Computed values

Li-Zn compound Li$_3$Zn [P4/mmm, no. 123]; r²SCAN+SOC; V/N: 17.3 Å3/atom
AgCNS [Pnnm, no. 58], -1.5% (001) biaxial strain; MACE-MPA-0 (machine-learned potential); V/N: 21.4 Å3/atom [lab value: unstrained AgCNS (Pnnm): volume 20.16 Å³/atom (diffraction)]
CsLuSSe [R3m, no. 160]; BLYP; V/N: 31.8 Å3/atom
PbLaS$_2$F [P4/nmm, no. 129]; r²SCAN+SOC; V/N: 24.3 Å3/atom
Sr-Ag-Sn compound SrAgSn [P6$_3$/mmc, no. 194]; r²SCAN+SOC (remark: doubtful: it relaxed to a cell whose proportions differ from the given one's by over 8%); V/N: 28.8 Å3/atom
Sr$_6$SiO$_8$ [Fm-3m, no. 225]; PBEsol; V/N: 16.1 Å3/atom
MgGa$_2$S$_3$Te [P1, no. 1]; PET-OMat-S (machine-learned potential); V/N: 25.4 Å3/atom
CdGa$_4$P$_4$Se [R3m, no. 160]; r2SCAN; V/N: 21.6 Å3/atom